DFT results

compound & symmetry & case & experiment & functional & result \\
\hline
Pt$_2$Cu$_2$Zn$_7$ & No. 44 & - & - & r2SCAN & product of resistivity and electron mean free path along the least favourable axis 16.2 ×10⁻¹⁶ Ω m² \\
RbCaCuH$_4$ & No. 11 & - & - & r²SCAN shifted to the HSE06 gap & zero-frequency electronic refractive index 1.90; high-frequency relative permittivity 3.62; refractive index at 589 nm 1.98; optical anisotropy Δn in the long-wavelength limit 0.052; Δn at 589 nm 0.066; V-number 15 \\
CaY$_2$SnO$_6$ & No. 148 & - & - & HSE06 & computed band-gap energy 5.7 eV \\
TaMnZn & R-3m & - & - & r2SCAN & average Bader volume of Ta 16.9 Å^3; average Bader volume of Mn 12.9 Å^3; average Bader volume of Zn 13.6 Å^3 \\
SrLaGaGe & Amm2 & - & - & r2SCAN & absolute value of the nuclear quadrupole coupling constant of lanthanum 21.0 MHz; position of the highest-frequency peak in the lanthanum NQR spectrum 4.45 MHz; zz component of the Ga electric-field-gradient tensor in its principal axis system 6.67 ×10²¹ V/m²; Ga quadrupolar asymmetry parameter η$_Q$ 0.97; absolute value of the nuclear quadrupole coupling constant of gallium 27.6 MHz; position of the highest-frequency peak in the gallium NQR spectrum 15.8 MHz \\
Li$_4$PtIrO$_6$ & No. 5 & - & - & r2SCAN & average Bader charge of Li 0.91 e; average Bader charge of Pt 1.52 e; average Bader charge of Ir 1.69 e; average Bader charge of O -1.14 e \\
La$_3$Mg$_3$IrPt$_2$ & No. 189 & - & - & r2SCAN & volume-normalised absorption cross-section of a small spherical particle in water over 400–700 nm 21 μm²/μm³; volume-normalised absorption cross-section of a small spherical particle in water over 700–1350 nm 5.7 μm²/μm³ \\
La3Ni2Ge3 & Cmcm & - & - & r2SCAN & Ge 4s PDOS per atom integrated over occupied states 1.4; centroid of the occupied Ge 4s PDOS (E$_F$ = 0) -8.28 eV; Ge 4p PDOS per atom integrated over occupied states 3.0; centroid of the occupied Ge 4p PDOS (E$_F$ = 0) -2.20 eV \\
SrBi$_2$Ta$_2$O$_9$ & No. 41 & - & - & r2SCAN & hole effective mass along the a axis 2.2 mₑ; m*$_h$,∥c 2.5 mₑ; hole effective mass along the b axis 21 mₑ \\
Be & No. 229 & - & - & r2SCAN & CIELAB lightness 69; redness (a*) 3; color parameter b* -3; C* 5 \\
SrAu$_8$Zn$_4$ & No. 139 & - & - & r2SCAN & nearest-neighbour Au–Zn distance 2.69 angstrom; nearest-neighbour Sr–Au distance 3.13 angstrom \\
C7H4ONBr & P21 & - & volume 11.71 Å³/atom (100 K, diffraction) & r²SCAN+rVV10 & volume per atom 11 Å³/atom \\
AuSb$_2$Se & No. 47 & Sb-121 Mossbauer data & - & r2SCAN & mean IS (vs. InSb) -3.82 mm/s \\
C$_{22}$H$_{24}$CuN$_{14}$O$_6$ & No. 2 & - & - & r²SCAN+rVV10 & VBM offset between the two spin channels 0.41 eV; spin splitting between the conduction band edges 0.95 eV \\
YAsSe & P4/nmm & - & - & r2SCAN & average Bader charge of Y 1.88 e; average Bader charge of As -0.59 e; average Bader charge of Se -1.29 e \\
CeCoPH & No. 129 & - & - & r2SCAN & unscreened free-carrier plasma energy ħω_p 2.33 eV; lowest plasmon frequency 16.36 eV; solar absorptance α$_s$ (opaque) 53 %; VLT (10 nm film) 27 %; energy width ΔE of the hyperbolic window 0.00 eV; mean interband ε″ (800–2500 nm) 20 \\